{"compound": "NbVMo", "space_group": "P3m1", "method": "PBEsol", "density of states within about 0.2 eV of the Fermi level [states/eV per atom]": 1.073, "mean Fermi velocity [10⁵ m/s]": 3.972, "shear modulus (Hill average) [GPa]": 62.34, "Young's modulus (Hill average) [GPa]": 170.5, "elastic constant C11 [GPa]": 297.0, "elastic constant C12 [GPa]": 168.1, "expt.": "NbVMo (alloy, Im-3m): shear modulus = 61.1 GPa (Hill average of constants from in-situ neutron diffraction), Young's modulus = 167.9 GPa (Hill average of constants from in-situ neutron diffraction)"}